Formula & Space group & System & Functional & Remark & Result & measured \\
\hline
NbMo₇N₈ & P3m1, #156 & -1% strain applied along the [0001] axis & SevenNet-l3i5 (machine-learned potential) & - & energy relative to the unstrained cell 1.348 meV/atom; uniaxial stress, positive in tension -4.061 GPa & - \\
CrVO4-type VPO₄ & - & - & GGA-PBE & not the ground state & magnetic moment 0.33 μB per atom & - \\
In₄Se₃S & P3m1, #156 & - & HSE & - & calculated band gap 1.26 eV & - \\
BaPbTi₂O₆ & P4/mmm, #123 & biaxially strained by -0.75% in the (001) plane & GGA-PBEsol & - & volume 12.2 Å³ per atom & - \\
PtPdTeSe₃ & Pc, #7 & biaxially strained by +2% in the (001) plane & rev-vdW-DF2 & - & longest distance from Te to its first shell of neighbours 2.639 Å; strain normal to the (001) plane -0.737 % & - \\
TiTaNbCo9 & P4mm & - & MACE-MPA-0 (machine-learned potential) & without LO-TO splitting & highest zone-center phonon 272 cm⁻¹ & - \\
Ag₄Bi & Ccce, #68 & under 1.5 GPa & r²SCAN & - & lattice constant a 5.637 Å; lattice constant b 15.13 Å; lattice constant c 4.932 Å; density 10.11 g/cm³; mean distance to the nearest neighbour 2.831 Å; shortest distance from Ag to its first shell of neighbours 2.803 Å & - \\
Rb₃Bi & Fm3̄m, #225 & under 2 GPa & GGA-PBEsol & - & volume 38.7 Å³ per atom & - \\
InAlPAs & Pmm2, #25 & - & WC & - & lowest optical phonon at the zone centre (negative if imaginary) 76.56 cm⁻¹ & - \\
Zn₂SeTe & P3m1, #156 & - & r²SCAN & without LO-TO splitting & highest zone-center phonon 210 cm⁻¹ & - \\
InGa5Te6 & - & sheet, +2.4% biaxial strain in its plane & DFT-LDA & - & electron effective mass 0.21 electron masses & - \\
YGa₂Al₃N₆ & P3m1, #156 & biaxially strained by +3% in the (112̄0) plane & GGA-PBE & - & strain normal to the (11-20) plane -1.593 % & - \\
Na2YTe2F & Cmmm & - & GGA-PBE & - & volume 29.0 Å³ per atom & - \\
Mo4Se5S3 & Cm & - & PET-MAD-S 1.6+D3(BJ) (machine-learned potential) & - & volume 19.7 Å³ per atom & - \\
PbSnO₂Se & I4mm, #107 & - & r²SCAN & doubtful: it includes the strain energy of another functional's geometry & formation energy -0.99 eV per atom & - \\
Ba₂BiTaO₆ & P4/mmm, #123 & under 7.5 GPa & PET-OMat-S (machine-learned potential) & - & volume 15.4 Å³ per atom & - \\
Fe & Fm3̄m, #225 & - & r²SCAN & doubtful & volume 9.9 Å³ per atom & volume = 11.58 Å³/atom (diffraction) \\
Li4Au2AgAl & R-3m & - & GGA-PBEsol & - & density of states within about 0.2 eV of the Fermi level 0.317 states/eV per atom & - \\
InGa₂AlAs₄ & Cm, #8 & +0.75% strain applied along the [001] axis & DFT-LDA & - & lattice constant a 13.39 Å; lattice constant b 4.037 Å; lattice constant c 7.071 Å; density 5.124 g/cm³; mean distance to the nearest neighbour 2.450 Å; shortest distance from As to its first shell of neighbours 2.414 Å & - \\
sulvanite Cu3NbS4 & P-43m & - & AM05+U & - & calculated smallest direct gap 2.444 eV & - \\
CsKSn₂Cl₆ & P4/mmm, #123 & - & GGA-PBEsol & - & hole mass (harmonic mean over directions) 0.061 m_e & - \\
Cd₂AsI & P3m1, #156 & - & PET-OMat-S+D3(BJ) (machine-learned potential) & - & volume 33.2 Å³ per atom & - \\
LiMgAgSn & F4̄3m, #216 & - & GGA-PBEsol & - & lowest optical phonon at the zone centre (negative if imaginary) 115.5 cm⁻¹ & - \\
CaGa₆ & Pm3̄m, #221 & - & WC & - & volume 29.4 Å³ per atom & - \\